r2SCAN meta-GGA run on defect chalcopyrite Al2HgSe4 finished: elastic stiffness C11 = 55.9 GPa, elastic stiffness C12 = 24.7 GPa, elastic stiffness C13 = 32.1 GPa, elastic stiffness C33 = 56.3 GPa, elastic stiffness C44 = 30.5 GPa, elastic stiffness C66 = 27.1 GPa
r2SCAN meta-GGA run on Fr2Be3S4 [Ibam] finished: mean Bader charge on francium atoms = 0.81 e, mean Bader charge on beryllium atoms = 1.68 e, mean Bader charge on sulfur atoms = -1.66 e
r²SCAN+rVV10 run on triclinic C9H12N4O4S [P-1] finished: mean Bader charge on carbon atoms = 0.76 e, mean Bader charge on hydrogen atoms = 0.17 e, mean Bader charge on oxygen atoms = -1.20 e, mean Bader charge on nitrogen atoms = -1.04 e, mean Bader charge on sulfur atoms = 0.05 e
HSE06 hybrid DFT run on rhombohedral NpCaCl6 [R-3] finished: theoretical minimum direct band gap = 3.56 eV
r2SCAN meta-GGA run on monoclinic Ce3LiNa2S6 [C2/m] finished: spin splitting between the valence band edges = 2.02 eV, energy separation between the spin-up and spin-down conduction band minima = 0.20 eV
r2SCAN meta-GGA run on MnPt5Cu2 [I4/mmm] finished: N_3d(EF) of Mn in states/(eV·Mn atom) = 0.21, N_5d(EF) of Pt in states/(eV·Pt atom) = 0.66, N_3d(EF) of Cu in states/(eV·Cu atom) = 0.25
r2SCAN meta-GGA run on Ti4Nb2Sn3C3 [C2/c] finished: Bader volume averaged over Ti sites = 9.9 Å3, Bader volume averaged over Nb sites = 14.1 Å3, Bader volume averaged over Sn sites = 25.0 Å3, Bader volume averaged over C sites = 13.0 Å3
r²SCAN+rVV10 run on WTe3 [P21/c] finished: G = 20.6 GPa, E = 52.6 GPa, Poisson coefficient = 0.28, mass per unit volume = 8.46 g/cm^3, B = 31.2 GPa, universal elastic anisotropy index = 3.7
r²SCAN+rVV10 run on triclinic IrTe8I5 [P-1] finished: DOS effective mass md* of the conduction band = 0.71 m_e, effective DOS Nc (T = 300 K) = 1.5e+19 cm^-3, spacing of the two lowest CBs = 0.23 eV, hole effective mass = 1.6 m_e, hole density-of-states effective mass = 4.2 m_e, NV (300 K) = 2.1e+20 cm^-3
r²SCAN+rVV10 run on monoclinic Rb2GeTe3 [C2/m] finished: closest Ge–Te contact distance = 2.53 Å, closest Rb–Te contact distance = 3.57 Å
r2SCAN meta-GGA run on tetragonal Nb2YPmO8 [I-4] finished: volume = 12.8 A^3/atom
r2SCAN meta-GGA run on monoclinic OsPb2TlO6 [P21/c] finished: N(EF) including spin-orbit coupling = 0.23 per eV per atom
r²SCAN+rVV10 run on tetragonal AgSrTe2Se4 [I-42m] finished: Im ε_inter at ħω = 3 eV = 3.0, Im ε_inter at ħω = 5 eV = 7.8
r2SCAN meta-GGA run on tetragonal CoMnZrP2 [I-4m2] finished: bare intraband plasma frequency ħω_p = 3.80 eV, smallest eigenvalue of the unscreened plasma frequency tensor = 3.44 eV, first (lowest) plasmon energy = 21.50 eV, solar absorptance of an opaque sample = 47 %, visible light transmittance of a 10 nm film = 29 %, hyperbolic bandwidth = 0.00 eV
r2SCAN meta-GGA run on Ti2PdPt3 [Cmmm] finished: saturation magnetization = 0.16 T, Fermi-level spin polarization = 50 %
GW (G₀W₀@r²SCAN) run on orthorhombic Nb2BaO6 [Pbam] finished: theoretical minimum direct band gap = 4.95 eV, renormalisation factor Z at the valence-band maximum = 0.74, CBM quasiparticle weight Z = 0.79, bandgap calculated with spin–orbit coupling (SOC) = 4.35 eV, theoretical SOC-corrected minimum direct gap = 4.94 eV [measured: Nb2BaO6 (C2221): band gap 3.84 eV (powder, diffuse reflectance)]